- Ca2AlTaO6 (space group P2_1/c, #14): HSE volume 11.1 A^3/atom
- C40 chromium disilicide: B3LYP E_form 0.20 eV atom⁻¹; vs expt.: formation enthalpy = -0.2767 eV/atom (298 K)
- MnP-type platinum monogermanide: LAK unit-cell parameter a 5.876 Å, b 3.743 Å, c 6.233 Å; vs expt.: a = 5.732, b = 3.701, c = 6.088 Å (diffraction, on the paper's own axes)
- CoCO3 (space group R-3c): PBE+U (remark: in its own antiferromagnetic order) magnetization M 0.00 μ_B/atom
- ScCo2 (space group Fd-3m): r²SCAN magnetization M 0.72 μ_B/atom
- LiYF4 (lithium yttrium fluoride) (space group I4_1/a, #88): rVV10 elastic tensor component C33 161 GPa, elastic tensor component C44 39.5 GPa, elastic tensor component C66 23.5 GPa; vs expt.: C33 = 156 GPa (ultrasonic), C44 = 40.9 GPa (single crystal), C66 = 17.7 GPa (single crystal)
- β-gallium monosulfide (space group P6_3/mmc, #194): optB86b-vdW unit-cell parameter a 3.603 Å, c 15.567 Å; vs expt.: a = 3.59, c = 15.44 Å (α, hexagonal)
- TiBe12 (space group I4/mmm): r2SCAN+rVV10 magnetization M 0.00 μ_B/atom
- CoS2 (space group Pa-3): revPBE magnetization M 0.33 μ_B/atom; vs expt.: saturation moment per atom = 0.3 μB (pyrite)
- Rb2CuCl4 (space group Cmce): GGA-PBE computed E_gap 0.41 eV
- C15 RbBi2: PBE+D3 volume 36.2 A^3/atom
- CsSmGeSe4 (space group P212121): MS2 unit-cell parameter a 6.784 Å, b 7.109 Å, c 18.545 Å; vs expt.: a = 6.707, b = 7.067, c = 18.334 Å (298 K, diffraction, on the paper's own axes)
- rock-salt lead(II) telluride: HSEsol isotropic shear modulus 28.9 GPa, polycrystalline Young's modulus E 71.8 GPa, polycrystalline Poisson's ratio ν 0.241, elastic tensor component C11 129 GPa, elastic tensor component C12 4.7 GPa, elastic tensor component C13 4.7 GPa; vs expt.: shear modulus = 21.1 GPa (300 K, from measured sound speeds, ultrasonic pulse-echo), Young's modulus = 56 GPa (cubic, 293 K, polycrystal average from single-crystal data), Poisson's ratio = 0.28 (rock salt, ultrasonic sound velocity), C11 = 108 GPa (303.2 K, measured by Houston et al.), C12 = 7 GPa (single crystal, 300 K)
- Cr5Si3 (space group I4/mcm, #140): r2SCAN+D3 volume 12.0 A^3/atom; vs expt.: volume = 12.18 Å³/atom (diffraction)
- NaCl-type yttrium monoantimonide: r²SCAN volume 29.9 A^3/atom; vs expt.: volume = 29.28 Å³/atom (diffraction)
- almandine (Fe3Al2Si3O12): HSE06+D3 (remark: D3 may have made this false) volume 9.3 A^3/atom; vs expt.: volume = 9.54 Å³/atom (100 K, diffraction)
- MnGeP2 (space group I-42d): r²SCAN E_form -0.27 eV atom⁻¹
- RbTbSe2 (space group R-3m): rev-vdW-DF2 volume 30.4 A^3/atom; vs expt.: volume = 30.37 Å³/atom (153 K, diffraction)
- α-zirconium tungstate: r2SCAN0 elastic tensor component C33 166 GPa, elastic tensor component C44 29.6 GPa, elastic tensor component C66 29.6 GPa; vs expt.: C44 = 26.2 GPa (alpha, cubic, single crystal, 300 K, pulse-echo ultrasound)
- CsCu2I3 (space group Cmcm, #63): revPBE+D3 E_form -0.50 eV atom⁻¹
- NaH3Se2O6 (sodium trihydrogen selenite) (space group P2_1/c, #14), at the r2SCAN geometry: PBEsol-1/2 computed E_gap 5.68 eV; vs expt.: optical gap = 4.9 eV (single crystal, 298 K, approximate value, optical absorption edge)
- V6O13 (hexavanadium tridecaoxide) (space group C2/m, #12): AM05 unit-cell parameter a 11.777 Å, b 3.660 Å, c 10.066 Å, unit-cell angle β 100.75 degrees; vs expt.: a = 11.922, b = 3.68, c = 10.138 Å (on the paper's own axes)
- C15 LuFe2 (space group Fd-3m, #227): r²SCAN unit-cell parameter a 7.214 Å; vs expt.: a = 7.217 Å (MgCu2 type)
- skutterudite iridium triarsenide: r²SCAN computed E_gap 0.37 eV
- zabuyelite (dilithium carbonate) (space group C2/c, #15): BLYP ε_inf 2.34
- HoRh2 (space group Fd-3m): r²SCAN volume 17.3 A^3/atom; vs expt.: volume = 17.06 Å³/atom (diffraction)
- cristobalite-type boron orthophosphate (space group I-4, #82): r²SCAN (remark: of the electrons alone, at long wavelengths) birefringence Δn 0.00666; vs expt.: size of the birefringence = 0.0056 (at 589 nm)
- brannerite-type magnesium metavanadate: RPBE (remark: it relaxed far from the starting structure) volume 16.9 A^3/atom; vs expt.: volume = 11.28 Å³/atom (diffraction)
- rock-salt MgS (space group Fm-3m): PBE0 (remark: without LO-TO splitting) ω_max(Γ) 233 cm-1; vs expt.: highest zone-centre phonon = 240 cm⁻¹ (infrared spectroscopy)
- C15 HoIr2: BEEF-vdW volume 18.1 A^3/atom; vs expt.: volume = 17.60 Å³/atom (diffraction)
- tetragonal bismuthyl chloride: r2SCANh (remark: without LO-TO splitting) ω_max(Γ) 498 cm-1
- NaCl-type caesium fluoride: revPBE+D3 unit-cell parameter a 6.153 Å; vs expt.: a = 6.02 Å (293 K)